Experimentally, SiC (F-43m) has a volume of 10.35 Å³/atom (diffraction). With PET-MAD-S 1.6+D3(BJ) (machine-learned potential), we obtain for 3C-SiC (F4̄3m) a volume of 10.2 Å³/atom.